When SrMg<sub>6</sub>Si<sub>2</sub> (P4/mmm, no. 123) is calculated with r2SCAN, the nearest-neighbour Si–Si distance is 2.47 angstrom, the Mg–Si nearest-neighbor distance is 2.74 angstrom, the nearest-neighbour Mg–Mg distance is 3.14 angstrom and the Sr–Si nearest-neighbor distance is 3.38 angstrom.
We ran HSE06 on C12H24MnN10O10 (P-1) and found that its computed minimum direct energy gap is 3.86 eV.
We ran r2SCAN on AgIn<sub>3</sub>Sn<sub>2</sub>S<sub>8</sub> (R3m, no. 160) and found that its formation energy per atom is -0.57 eV per atom.
When Sc<sub>5</sub>Sb<sub>4</sub>Te (Immm, no. 71) is calculated with r²SCAN+rVV10, the DOS at the Fermi level (SOC included) is 0.26 per eV per atom.
We ran r2SCAN on YAu<sub>2</sub>Zn (Pnma, no. 62) and found that its ε′(633 nm) is -6.1 and its optical dielectric constant (imaginary part, 633 nm) is 16.
When MgCoF<sub>5</sub> (P2<sub>1</sub>/c, no. 14) is calculated with HSE06, the computed VBM–CBM gap is 4.08 eV.
When TiCrMn<sub>2</sub> (Fm-3m, no. 225) is calculated with r2SCAN, the ε′(633 nm) is -7.3 and the optical dielectric constant (imaginary part, 633 nm) is 22.
When Ba<sub>3</sub>Mg<sub>2</sub>Au<sub>4</sub>In<sub>2</sub> (P-3m1, no. 164) is calculated with r2SCAN, the Mg–Au nearest-neighbor distance is 2.66 angstrom, the Au–In nearest-neighbor distance is 2.76 angstrom and the Ba–Au nearest-neighbor distance is 3.38 angstrom.
When rock-salt CsCl (Fm-3m) is calculated with r²SCAN+rVV10, the incompressibility is 16 GPa. Experimentally, CsCl (Pm-3m) has a bulk modulus of 18.2 GPa (295 K, average of room-temperature measurements in Landolt-Börnstein).
We ran r2SCAN on LaMgAl (Imma, no. 74) and found that its Fermi-level DOS projected onto La 5d orbitals (per eV per La atom) is 0.74, its Fermi-level DOS projected onto La 4f orbitals (per eV per La atom) is 0.081 and its Fermi-level DOS projected onto Al 3p orbitals (per eV per Al atom) is 0.30.
When Lu<sub>4</sub>AsS<sub>3</sub> (I4/mmm, no. 139) is calculated with r2SCAN, the ε′(633 nm) is -4.0 and the optical dielectric constant (imaginary part, 633 nm) is 1.7.
When PrNiSb<sub>2</sub> (P4/nmm, no. 129) is calculated with r2SCAN, the λ<sub>dip</sub> (reflectance) is 560 nm and the reflectance R(λ<sub>dip</sub>) is 42 %.